Simulation summary

According to LDA, wurtzite HgTe in P63mc (+1.5% biaxial strain in the (11-20) plane) has a lowest optical phonon at the zone centre (negative if imaginary) of 20.04 cm⁻¹.
At the r²SCAN level, w-BN shows a lowest optical phonon at the zone centre (negative if imaginary) of 487.2 cm⁻¹, a mean electronic relative permittivity of 4.461, a long-wavelength refractive index (mean over directions) of 2.112 and a birefringence (extraordinary less ordinary index) of 0.035. In experiments on BN (hexagonal layered (hBN), P63/mmc), the size of the birefringence is 0.9 (single crystal, at 250 nm, optically negative, imaging spectroscopic ellipsometry). In experiments on BN (phase not stated), the electronic permittivity is 4.5 and the refractive index is 2.1.
At the GFN1-xTB (tight binding) level, fluorite-type NiSi2 (at 1.5 GPa) shows a lowest optical phonon at the zone centre (negative if imaginary) of 184.2 cm⁻¹.
According to PET-OMat-S (machine-learned potential), SrFeNO2 in P4/mmm has a lowest optical phonon at the zone centre (negative if imaginary) of 124.0 cm⁻¹.